Calculated properties

Formula  Symmetry  Functional  Bulk modulus [GPa]  measured
In2GeTe  R-3m  r2SCAN+rVV10  28  -
Cu2PSe3  Imm2  DFT (r2SCAN)  65  -
La$_2$N$_2$S  C2/c  r2SCAN+rVV10  95  -
ZrWAl$_6$  C2/m  DFT (r2SCAN)  133  -
Bi$_4$Sb$_3$Te  P-3m1  r2SCAN+rVV10  37  -
Y$_4$TaN$_5$  I4  r2SCAN+rVV10  171  -
Ni$_{20}$Sn$_3$B$_6$  Fm-3m  DFT (r2SCAN)  230  -
ScPtSi  Pnma  r2SCAN+rVV10  165  -
sulvanite-type Cu$_3$NbTe$_4$  -  DFT (r2SCAN)  34  -
V$_4$GaC$_2$  Cmcm  DFT (r2SCAN)  217  -
Ac$_3$Pt$_8$Au  R3m  DFT (r2SCAN)  139  -
AgGePS  Pca21  r2SCAN+rVV10  66  -
La2NiPt  Amm2  DFT (r2SCAN)  74  -
Ba2CdBr6  P21/c  DFT (r2SCAN)  21  -
CaSnO$_3$  C2/m  DFT (r2SCAN)  81  CaSnO3 (Pnma): bulk modulus 166 GPa (powder, ultrasonic interferometry)
GaSb2Te2Cl4  P-1  r2SCAN+rVV10  15  -
CuCrSbO$_6$  P4$_2$nm  r2SCAN+U  216  -
Mn$_4$FeGe  Cm  DFT (r2SCAN)  79  -
Sn2Te5  C2/m  DFT (r2SCAN)  15  -
LiSrP  P6$_3$/mmc  r2SCAN+rVV10  49  -
Ni$_3$AuSi$_6$  R-3m  DFT (r2SCAN)  165  -
SrGe(PO4)2  C2/m  r2SCAN+rVV10  91  -
beta-MoB  -  DFT (r2SCAN)  324  MoB (I41/amd): bulk modulus 311 GPa (powder, angle-dispersive X-ray diffraction in a diamond anvil cell)
HfCl  R-3m  DFT (r2SCAN)  32  -